Experimentally, HfSiO4 (I41/amd) has a formation enthalpy of -2050 kJ/mol (powder, 298 K, drop solution calorimetry). SevenNet-l3i5 (machine-learned potential) gives hafnium silicate (No. 216) an energy of formation of -3.1 eV/atom.

PET-OMAD-S (machine-learned potential) predicts that a sheet of Bi$_{3}$N$_{4}$ (remark: doubtful: it includes the strain energy of another functional's geometry) has an energy of formation of 1.0 eV/atom.

RPBE gives CsLuScCAs (P4mm) (1 + 1 superlattice) (remark: doubtful: it includes the strain energy of another functional's geometry) an energy of formation of -0.5 eV/atom.

PET-MAD-S 1.6 (machine-learned potential) gives C$_{4}$Si$_{2}$VW (No. 156) (2/2 SL) an energy of formation of 0.1 eV/atom.

PBEsol gives CuNiTi$_{2}$ (No. 129) (remark: doubtful: it includes the strain energy of another functional's geometry) an energy of formation of -0.2 eV/atom.

LDA predicts that a sheet of Sb2Se2Te has an energy of formation of -0.2 eV/atom.

PET-MAD-S 1.6 (machine-learned potential) predicts that Ge$_{4}$HfTaZr$_{2}$ (No. 47) (1/1 SL) has an energy of formation of -0.4 eV/atom.

r2SCAN+D3(BJ) gives a sheet of BiSbSe$_{2}$Te (remark: doubtful: it includes the strain energy of another functional's geometry) an energy of formation of -0.2 eV/atom.

MACE-MPA-0 (machine-learned potential) predicts that AsGeMgP (No. 81) (2/2 SL) has an energy of formation of -0.3 eV/atom.

LDA predicts that a sheet of bismuth sulfide (remark: doubtful: it includes the strain energy of another functional's geometry) has an energy of formation of -0.4 eV/atom.

MACE-MPA-0 (machine-learned potential) gives CoGe$_{2}$NiPd$_{2}$Si$_{2}$ (No. 6) (2/2 SL) an energy of formation of -0.4 eV/atom.

PBE predicts that CoFeMn$_{2}$Ni$_{2}$Pt$_{2}$ (No. 99) (1/1 SL) (remark: doubtful: it includes the strain energy of another functional's geometry) has an energy of formation of -0.1 eV/atom.

PBEsol predicts that Fe$_{4}$Ni$_{2}$PdPt (No. 123) (1/1 SL) has an energy of formation of -0.1 eV/atom.

PET-MAD-S 1.6 (machine-learned potential) gives Ca$_{3}$La$_{3}$Pb$_{2}$ (No. 166) (1/1 SL) an energy of formation of -0.4 eV/atom.

PBE gives TiHfCN (P4/mmm) (remark: doubtful: it includes the strain energy of another functional's geometry) an energy of formation of -1.4 eV/atom.

PBE predicts that AgAuCs$_{2}$O$_{2}$ (No. 12) (1/1 SL) has an energy of formation of -0.8 eV/atom.

PBE+D3(BJ) predicts that AgCuIn$_{2}$S$_{4}$ (No. 115) (2/2 SL) (remark: doubtful: it includes the strain energy of another functional's geometry) has an energy of formation of -0.5 eV/atom.

rSCAN predicts that Cu2ClBr (Pmc21) (remark: doubtful: it includes the strain energy of another functional's geometry) has an energy of formation of -0.5 eV/atom.

r2SCAN gives PSeTh (No. 129) an energy of formation of -1.6 eV/atom.

PET-MAD-S 1.6 (machine-learned potential) gives InN$_{4}$ScY$_{2}$ (No. 166) (1/1 SL) an energy of formation of -1.5 eV/atom.

LDA predicts that CdMgO$_{4}$Zn$_{2}$ (No. 123) (1/1 SL) has an energy of formation of -1.8 eV/atom.

PET-OMat-S (machine-learned potential) predicts that AgAs$_{2}$AuEuSr (No. 156) (1/1 SL) has an energy of formation of -0.9 eV/atom.

MACE-MPA-0 (machine-learned potential) predicts that HgZnS2 (R3m) has an energy of formation of -0.4 eV/atom.

r2SCAN+D3(BJ) predicts that Mg3In3SiGe (Pm) (1 + 1 superlattice) (remark: doubtful: it includes the strain energy of another functional's geometry) has an energy of formation of 0.0 eV/atom.